Simulation summary

Formula  Space group  Case  measured  Method  Remark  Result
La2CoNiCu2Si4  P4mm  -1.5% biaxial strain in the (110) plane  -  DFT-PBEsol  -  volume 16 Å³ per atom
rhombohedral scandium aluminum tungsten oxide Sc₃Al₃WO₁₂  R3  -  -  GW (G₀W₀@r²SCAN)  -  calculated band gap 5.4 eV
orthorhombic magnesium lead hydride Mg₃PbH₂  Cmcm  -  -  SevenNet-l3i5 (machine-learned potential)  doubtful: it relaxed to a cell whose proportions differ from the given one's by over 8%  shear modulus (Hill average) 13.86 GPa; Young's modulus (Hill average) 36.35 GPa; Poisson's ratio (Hill average) 0.312; longitudinal speed of sound in a polycrystal 3.287 km/s; transverse speed of sound in a polycrystal 1.720 km/s; elastic Debye temperature 224.2 K
rhombohedral barium thallium niobium oxide Ba₂TlNbO₆  R3̄  uniaxial strain ∥ [0001]: +1.6%  -  DFT-HSE06  -  electron effective mass 0.35 electron masses
rhombohedral intermetallic TiNb₂Ir₄Al  R3̄m  -  -  optB88-vdW  -  calculated band gap 0.0 eV
tetragonal intermetallic ScPt₂Hg  P4/mmm  -  -  DFT-HSE06  -  calculated band gap 0.0 eV
tetragonal intermetallic CaLiGa₃  I4̄m2  -  -  DFT (LDA)  -  volume 18 Å³ per atom
hexagonal barium palladium arsenide BaPdAs  P6̄m2  -  -  LAK  doubtful: the average over energy may be far from the value at the Fermi level itself, and can even change the other way  density of states within about 0.2 eV of the Fermi level 0.541 states/eV per atom
triclinic SnC₂N₂Se₂  P1̄  fixed SnC₂N₂S₂ cell  -  r²SCAN+rVV10  -  mean distance to the nearest neighbour 1.493 Å; mean distance from the Se site to its first shell of neighbours 1.773 Å
Mo3VO8  Pmm2  -  -  DFT-r2SCAN  doubtful  magnetic moment 0.2 μB per atom
hexagonal calcium fluoride CaF₂  P6₃/mmc  at 4 GPa  CaF2 (Fm-3m) at ambient pressure: smallest direct gap 12.1 eV (far-UV reflectance)  DFT-HSE06  -  calculated smallest direct gap 8.440 eV
tetragonal intermetallic WV₄  I4/m  -  -  MVS  -  density of states within about 0.2 eV of the Fermi level 1.255 states/eV per atom
B2 CaCd  Pm-3m  -  -  DFT-PBEsol  -  formation energy -0.4 eV per atom
orthorhombic rubidium silver iodide RbAg₃I₆  Cmmm  -  -  DFT-r2SCAN  -  volume 38 Å³ per atom
monoclinic C₃₄H₂₈N₄  C2/m  -  -  MACE-MPA-0+D3(BJ) (machine-learned potential)  -  lowest optical phonon at the zone centre (negative if imaginary) 44.23 cm⁻¹
rhombohedral calcium zirconium oxide CaZrO₃  R3̄c  -  -  N12  -  lowest optical phonon at the zone centre (negative if imaginary) -138.3 cm⁻¹